Computed values

| compound | symmetry | system | experimental value | method | average volume per atom [Å³/atom] |
|---|---|---|---|---|---|
| Sb4Te3 | R-3m | - | volume = 31.50 Å³/atom (293 K, diffraction) | r2SCAN+D4 | 32.4 |
| CoRh2 | P-62m | - | - | DFT (r2SCAN) | 13.1 |
| In2TeS2 | Cm | - | - | r2SCAN+rVV10 | 25.3 |
| MgIn2Se4 | No. 82 | - | - | r2SCAN+rVV10 | 28.1 |
| Mg7Cd7Zn13SnTe28 | No. 5 | - | - | HSEsol | 31.1 |
| Ge13Si4 | No. 156 | non-spin-polarized | - | DFT (r2SCAN) | 22.0 |
| Ti2RuPd2 | No. 139 | - | - | DFT (r2SCAN) | 14.9 |
| Ni9Be2Ge2As2 | No. 42 | - | - | DFT (r2SCAN) | 11.2 |
| Li10Zn21Ga6TeO38 | P3 | - | - | DFT (r2SCAN) | 11.4 |
| Rb6NaLa3Th2O12 | No. 58 | - | - | DFT (r2SCAN) | 19.4 |
| Ca2CuAlO4 | No. 123 | - | - | DFT (r2SCAN) | 12.6 |
| HfSbN | R-3m | - | - | DFT (r2SCAN) | 21.2 |